Computed values

compound, space group, case, measured, theory, volume [Å³ per atom]
MnP-type iron arsenide, "Pnma, orthorhombic", -, volume = 13.81 Å³/atom (diffraction), r2SCAN, 14
V4Al5, C2/m, -, -, r2SCAN, 15
Li2NbO3, "Immm, orthorhombic", -, -, r2SCAN, 9
AlBi2BrS4, "C2/m, monoclinic", -, -, r²SCAN+D4, 24
ordered Zr0.0625Ti0.9375N, "Im-3m, cubic", -, -, r2SCAN, 10
O12V4Zr, "C2, monoclinic", -, -, HSE06, 15
BC32Hf32, "P-43m, cubic", treated as non-magnetic, -, r2SCAN, 12
Ag4In3Li2, "C2/m, monoclinic", -, -, r2SCAN, 19